Calculated properties

Task: estimate the DFT (LDA) result for Ta3WC4 in No. 15.
Answer: calculated band gap 0.0 eV

Task: estimate the DFT (PBE) result for MgCu2 in No. 139 ([100] axis strained by +3%, remaining dimensions unchanged) (remark: doubtful).
Answer: energy relative to the unstrained cell 2.600 meV/atom

Measurements on LiTaO3 (R3c) at ambient pressure find a density of 7450 kg/m³ (single crystal, trigonal 3m). Measurements on LiTaO3 (trigonal, R-3c) at ambient pressure find a = 5.22, c = 13.763 Å.
Task: estimate the DFT (PBEsol) result for LiTaO3 (lithium metatantalate) in No. 167 (4 GPa).
Answer: lattice constant a 5.142 Å, lattice constant c 13.57 Å, density 7.566 g/cm³, mean distance to the nearest neighbour 1.936 Å, shortest distance from Li to its first shell of neighbours 1.927 Å and longest distance from Li to its first shell of neighbours 1.927 Å

Task: estimate the MACE-MPA-0 (machine-learned potential) result for CuPt-ordered GaAlAs2 (uniaxially strained by -3% along [0001]).
Answer: lowest optical phonon at the zone centre (negative if imaginary) 69.77 cm⁻¹

In the lab, unstrained BiInO3 (Pnma) shows a volume of 13.99 Å³/atom (diffraction).
Q: What does PET-OMAD-S+D3(BJ) (machine-learned potential) give for BiInO3 (bismuth indate) in No. 62 (ε_biax = +1% in the (001) plane)?
A: The volume is 13 Å³/atom.

Task: estimate the HSEsol result for Hf3S4Se2 in P-3m1 (+2.25% shear strain between [0001] and [1-100]).
Answer: calculated smallest direct gap 1.678 eV

Task: estimate the DFT (PBE) result for BaSnN2C2S2Cl2 in Pm (remark: doubtful).
Answer: hole mass (harmonic mean over directions) 0.961 m_e

In the lab, BaMnSb2 (I4/mmm) shows an ordered moment of 3.95 μB (for Mn, at 4 K, by neutron diffraction, on a single crystal).
Q: What does DFT (PBEsol) give for BaMnSb2 in I4/mmm (+0.75% uniaxial strain along [110])?
A: The largest spin moment on one atom is 3.626 μB, the energy relative to the unstrained cell is 0.369 meV/atom and the uniaxial stress, positive in tension is 0.558 GPa.